Simulation summary

Nb2W3S2Se8 (P3m1); hybrid DFT (HSE06); theoretical bandgap energy 0.00 eV
CTe2 (Cmce); DFT (LDA); theoretical bandgap energy 0.50 eV
In3ScO6 (R-3); DD-r2SCANH; theoretical bandgap energy 4.15 eV
Hf5Ni3 (P4/mmm); DFT-PBEsol; theoretical bandgap energy 0.00 eV
VCo6Ge (P4/mmm), -0.5% biaxial strain in the (001) plane; DFT (LDA); theoretical bandgap energy 0.00 eV
ordered Si0.75Ge0.25S2 (I-42m, #121); revPBE0; theoretical bandgap energy 3.15 eV
ordered PbTe0.5Se0.5 (P4/mmm, #123); hybrid DFT (HSE06); theoretical bandgap energy 0.00 eV [experiment: PbTe0.5Se0.5 (alloy, Fm-3m): band gap 0.3 eV (300 K, optical gap)]
ordered In0.5Al0.5Te (Cm, #8); LAK; theoretical bandgap energy 0.96 eV
GaBN2 (P3m1, #156); hybrid DFT (HSE06); theoretical bandgap energy 4.78 eV
ordered Hf0.5Zr0.5O2 (Pm, #6); GW (G₀W₀@PBE); theoretical bandgap energy 5.08 eV
Ba2Pt3AuSn4 (P-4m2, #115); HSEsol+SOC; theoretical bandgap energy 0.00 eV
Sc2TaCo (Imm2), +1% biaxial strain in the (010) plane; r2SCAN-L; theoretical bandgap energy 0.00 eV